Computed values

We ran DFT-r2SCAN on orthorhombic La2CoSn4 (Amm2) and found that its site magnetic moment (max.) is 1.32 μ_B, its μ0M is 0.00 T, its absolute DOS spin polarization at EF is 0.00 % and its min(E_non-FM) − EFM is -23 meV per magnetic atom. We ran r2SCAN+rVV10 on triclinic Mg8Hg16CSe16S8 (P1) (no spin) and found that its theoretical density is 6.43 g/cm3 and its cohesive energy per atom is 2.61 eV/atom. We ran DFT-r2SCAN on the (211) face of tetragonal Hf2Sn (I4/mcm) and found that its work function is 4.24 eV. When the (10-10) face of hexagonal Sc3V2Si3 (P63/mcm) is calculated with RPBE (remark: on the Sc side of (10−10), next to Sc and V), the RPBE energy barrier for N2 dissociation from the molecularly adsorbed state is 0.67 eV and the RPBE dissociative adsorption energy of N2 (adjacent fragments) is -4.40 eV. When Cd2Si2As3P (C2) is calculated with r2SCAN+D4, the K0 is 74 GPa. When PbMgF6 (R-3) is calculated with r2SCAN+rVV10, the total magnetic moment per atom is 0.00 Bohr magnetons per atom. We ran r2SCAN+D3 on the (001) face of orthorhombic Cs2TeO4 (Pnma) and found that its ionization potential (semilocal DFT) is 5.83 eV and its CBM depth below vacuum (semi-local functional) is 2.04 eV. We ran r2SCAN+rVV10 on Ba2GaHP4O14 (P-1) and found that its calculated minimum direct energy gap is 6.37 eV. When NiAu2GeO4 (P2/m) is calculated with r2SCAN+U (on a learned potential's structures, which DFT didn't relax again where its forces were small, with any size correction from that potential's own relaxations) (remark: here with no correction for the supercell's size), the migration barrier Em for 3D O diffusion by the vacancy mechanism is 4.07 eV. When trigonal Ge2Te3 (P-31m) is calculated with rev-vdW-DF2, the E_form is -0.03 eV/atom. We ran DFT-r2SCAN on tetragonal Sr2YTaO6 (I4/m) and found that its E_form is -3.45 eV/atom. We ran DFT-r2SCAN on orthorhombic La2Cu2O5 (Pbam) and found that its E_form is -2.39 eV/atom. We ran r2SCAN, against HSE06's band edges on Al_i in cubic La3Ga5O12 (Ia-3d) and found that its ionization energy of the deepest defect level, measured from the nearer band edge is 1.11 eV. When Sr2ZnWO6 (P21/c) is calculated with DFT-HSE06, the volume is 12.5 A^3/atom. Measurements on it find a volume of 12.52 Å³/atom (diffraction). When alpha-Mg is calculated with r2SCAN+rVV10, the volume is 22.5 A^3/atom. In experiments on it, the volume is 23.79 Å³/atom (diffraction). When Ga16MoSi15O48 (P312) is calculated with DFT-r2SCAN (remark: the magnetic order is undecided), the site magnetic moment (max.) is 1.01 μ_B, the μ0M is 0.03 T and the min(E_non-FM) − EFM is 0.0 meV per magnetic atom.